Calculated properties

Calculations on Li3Ga (Fm-3m) with PBE yield an E_f of -0.21 eV/atom. With GW (G0W0 from PBE), we obtain for GaAs (gallium monoarsenide) a computed min. direct gap of 0.986 eV. Experiment gives it a band gap of 1.4 eV (300 K). With PET-OMat-S (machine-learned potential), we obtain for Ta3Ni4 (No. 148) a wavenumber of the lowest-lying optical phonon at the Brillouin zone centre (negative if imaginary) of -41.89 cm-1. Calculations on HfMoN2 (P-3m1) with PBEsol yield an atomic volume of 10.7 Å3/atom. Calculations on InGa2P2As (No. 44) (ε = +2.4% along [100], all other strain components zero) with MACE-MPA-0 (machine-learned potential) yield an E_strained − E_unstrained of 4.975 meV per atom and a uniaxial tensile stress (negative in compression) of 2.739 GPa. Calculations on CsCl-type AuZn ((001) biaxial strain, ε = -1%) with PBEsol yield a wavenumber of the lowest-lying optical phonon at the Brillouin zone centre (negative if imaginary) of 140.2 cm-1. With PBE, we obtain for PtNi3 (No. 12) (ε = +1% along [001], all other strain components zero) a nearest-neighbor distance averaged over all atoms of 2.543 Å, a minimum first-shell distance around Ni of 2.534 Å and a longest Ni–neighbour distance in the first coordination sphere of 2.633 Å. With SevenNet-0 (machine-learned potential), we obtain for CdTe (cadmium(II) telluride) (No. 194) an atomic volume of 29.4 Å3/atom. Measurements on CdTe (F-43m) find a volume of 34.01 Å³/atom (diffraction). With PBEsol, we obtain for TaW5Mo2 (No. 6) ((010) biaxial strain, ε_∥ = +2%, ε_⊥ = 0) a computed energy band gap of 0.00 eV. Calculations on VMoCo2Si2 (P-4m2) (at 6 GPa) with SevenNet-l3i5 (machine-learned potential) yield an atomic volume of 13.4 Å3/atom. With LAK, we obtain for La2Au4AgSn (No. 166) a D(E) averaged from about 0.2 eV below to about 0.2 eV above E_F of 0.354 states/eV per atom. Calculations on Fe2CoNi (No. 47) (ε_[010] = -0.5%, uniaxial) with LDA (remark: doubtful) yield an atomic volume of 10.0 Å3/atom. Calculations on BaTiO3 (barium titanium oxide) (No. 38) with HSE06 yield a computed min. direct gap of 3.818 eV. When BaTiO3 (tetragonal, P4mm) is measured, the smallest direct gap is 3.05 eV (single crystal, 298 K, from k^2 extrapolation, optical absorption edge). Calculations on GeSSe (P3m1) with PBE+D3 yield an atomic volume of 21.7 Å3/atom. With AM05, we obtain for MoAl2 (No. 225) a computed energy band gap of 0.00 eV. In the lab, MoAl2 (phase not stated) shows a band gap of 0 eV (metallic, no gap). Calculations on TaWMo2Te8 (No. 156) with rev-vdW-DF2 yield an E_f of -0.21 eV/atom. Calculations on monoclinic disodium carbonate with HSE06 yield a computed energy band gap of 5.92 eV. Calculations on SrHfP2 (R-3m) (at 1.5 GPa) with PBEsol (remark: without LO-TO splitting) yield a top zone-centre optical mode of 332 cm-1. With PBE+rVV10L, we obtain for ZrPtS4 (No. 10) ((100) biaxial strain, ε = -3%) (remark: doubtful) an effective mass of electrons of 0.63 m0. Calculations on a sheet of ZrS2 (-0.75% biaxial strain in its plane) with PBEsol (remark: without LO-TO splitting) yield a top zone-centre optical mode of 348 cm-1. With PBE, we obtain for NbTiO4 (Cmmm) an atomic volume of 11.3 Å3/atom. Calculations on a sheet of As with GLLB-SC yield a computed energy band gap of 2.54 eV. Calculations on an atomically thin sheet of P (elemental phosphorus) with PBE yield an average in-plane Young's modulus of the sheet of 51.31 N/m. Calculations on Hf2NbTiO8 (P-42m) (-0.75% biaxial strain in the (001) plane) with SevenNet-0 (machine-learned potential) yield an E_strained − E_unstrained of 1.449 meV per atom and an average in-plane normal stress (+ tensile, − compressive) of -2.870 GPa. With PBEsol, we obtain for GeSnSi4N8 (No. 1) (ε = +2.4% along [100], all other strain components zero) (remark: doubtful) an orientationally averaged effective hole mass (harmonic average) of 1.329 m0 and an E_strained − E_unstrained of 7.803 meV per atom. With PET-OMAD-S (machine-learned potential), we obtain for TiHfCN (No. 8) (ε_[010] = -1.5%, uniaxial) an atomic volume of 10.7 Å3/atom. Calculations on ScSbSeTe2 (No. 160) ((0001) biaxial strain, ε = -1%) with PBE+D3(BJ) yield a unit cell dimension a of 4.016 Å, a length of lattice vector c of 29.43 Å, a theoretical density of 6.072 g/cm³, a nearest-neighbor distance averaged over all atoms of 2.852 Å, a minimum first-shell distance around Se of 2.776 Å and a longest Se–neighbour distance in the first coordination sphere of 3.115 Å. Calculations on AlN (aluminium nitride) (No. 225) ((110) biaxial strain, ε_∥ = -4.5%, ε_⊥ = 0) with GW (G0W0 from PBE) yield a computed energy band gap of 5.56 eV. Measurements on AlN (phase not stated) find a band gap of 6.0 eV (gate dielectric). Calculations on Zn6WTeN8 (No. 6) with PBE yield a computed energy band gap of 1.18 eV. Calculations on CuAl (No. 123) (at the lattice parameters of TiAl) with PBE+rVV10L (remark: without LO-TO splitting) yield a top zone-centre optical mode of 142 cm-1. With PBEsol, we obtain for MnFeNiO4 (Imma) (at 2.5 GPa) a unit cell dimension a of 5.793 Å, a b-axis length of 5.800 Å, a length of lattice vector c of 8.104 Å, a theoretical density of 5.695 g/cm³, a nearest-neighbor distance averaged over all atoms of 1.903 Å and a minimum first-shell distance around Fe of 1.872 Å. With r²SCAN+D3(BJ), we obtain for In4P3As (No. 8) a wavenumber of the lowest-lying optical phonon at the Brillouin zone centre (negative if imaginary) of 49.60 cm-1.